With r²SCAN, we obtain for F on the O site (FO) (5-fold site) in orthorhombic RuSrO3 (space group Imma, No. 74) (1 in 18) a unit-cell parameter a of 5.533 Å, a unit cell dimension b of 7.878 Å, a length of lattice vector c of 5.622 Å, a ⟨dNN⟩ (dopant site, 2-fold coordination) of 2.121 Å and a volumetric strain based on volume per atom of 0.962 %.

Calculations on the tetragonal Al3Rh (110) surface (space group P4/mmm, No. 123) (6.0 Å film) with r²SCAN yield a DOS within ~0.2 eV of EF of 0.601 states/eV per atom.

With r²SCAN, we obtain for Ti3HfCN3 (space group R3m) (under +4.5% of biaxial strain in the (0001) plane) a DOS within ~0.4 eV of EF of 0.362 states/eV per atom.

With RPBE+D3, we obtain for S on the P site (SP) in CuPt-ordered GaP0.5As0.5 (space group R3m, No. 160) (25% S) a calculated widest gap in the density of states around EF of 0.278 eV and a calculated E_LUMO − E_HOMO of 0.000 eV. As measured, undoped GaP0.5As0.5 (alloy, F-43m) has a band gap of 2.0 eV (300 K).

Calculations on La4MgZn3 (space group Im-3m) with r²SCAN yield an aggregate compressional wave velocity VP of 3.629 km/s, a polycrystalline transverse sound velocity of 2.057 km/s and an elastic Debye temperature θD of 225.6 K.

Calculations on the orthorhombic ordered AlP0.8As0.2 (100) surface (space group Imm2, No. 44) (5.8 Å film) with r²SCAN yield an IP of 5.7 eV.

With PBEsol, we obtain for neutral N on the C site (NC) in orthorhombic Ti2CN (space group Pmmn, No. 59) (32-atom cell) a DOS within ~0.4 eV of EF of 0.305 states/eV per atom.

Calculations on a thin (101)-oriented layer of InRbTe2 (about 8 Å thick, with Cs for the outermost Rb) with rVV10 yield an IP of 4.5 eV.

Calculations on MnCoSeTe (space group P3m1) with MACE-MPA-0 (machine-learned potential) yield a wavenumber of the lowest-lying optical phonon at the Brillouin zone centre (negative if imaginary) of 103.3 cm⁻¹.

With PBE, we obtain for PtCuAl4 (space group I422) an atomic volume of 16 A^3/atom.

Calculations on a thin (10-11)-oriented layer of TiO (about 7 Å thick) with HSE03 (remark: doubtful: this k-mesh is coarse for a metal) yield a workfunction of 3.4 eV.

Calculations on tetragonal ordered Ga0.5Al0.5N (space group I-42d, No. 122) with PBE yield a calculated widest gap in the density of states around EF of 2.713 eV and a calculated E_LUMO − E_HOMO of 2.713 eV.